Computed values

When Sr2LiAgIn4Sn2 in Amm2 is calculated with r2SCAN meta-GGA, the lattice constant a is 6.577 Å, the lattice constant b is 6.543 Å, the lattice constant c is 12.49 Å, the density is 6.098 g/cm³ and the mean distance to the nearest neighbour is 2.903 Å.

We ran DFT (PBEsol) on tetragonal Ga₅Co₄Fe in P4/mmm (remark: doubtful) and found that its reflectance at 589 nm is 51.12 %, its refractive index at 589 nm is 2.679 and its extinction coefficient at 193 nm is 3.460.

We ran r2SCAN meta-GGA on tetragonal PtSrBa in P4/nmm and found that its formation energy is -0.62 eV/atom.

When tetragonal Pd₃Cr in I4/mmm ((001) biaxial strain, ε = -1.6%) is calculated with rMS-RPBEl, the magnetic moment is 0.80 μB/atom.

When Hf6AlGaN2 in Amm2 is calculated with DFT (PBEsol), the density of states within about 0.2 eV of the Fermi level is 0.469 states/eV per atom.

When tetragonal WO₃ (tungstic oxide) in P-42₁m is calculated with HSE06 hybrid DFT (remark: doubtful), the electron effective mass is 0.37 m_e. Measurements on WO3 (P21/c) find an electron mass of 0.9 m_e (298 K, approximate value).

When tetragonal RbF₅ in I4₁/amd (keeping the KF₅ lattice) is calculated with r²SCAN+D3(BJ), the hole mass (harmonic mean over directions) is 0.443 m_e.

We ran WC on tetragonal GaYSiGe in P4/mmm and found that its density of states within about 0.2 eV of the Fermi level is 0.398 states/eV per atom.

When Ru7Mn3 in P3m1 is calculated with r2SCAN meta-GGA, the density of states within about 0.2 eV of the Fermi level is 0.966 states/eV per atom.

We ran HSE06+D3(BJ) on C32H16O6 in P21/c (at 3 GPa) (remark: doubtful: the cell isn't fully relaxed) and found that its volume is 8.7 Å³/atom. Measurements on C32H16O6 (P21/c) at ambient pressure find a volume of 10.56 Å³/atom (diffraction).

We ran SevenNet-l3i5 (machine-learned potential) on monoclinic Cd₁₁Mn₃ in C2/m and found that its bulk modulus is 70 GPa.

When TlMgSbBr6 in P-31m is calculated with r2SCAN meta-GGA (remark: doubtful), the hole mass (harmonic mean over directions) is 1.679 m_e.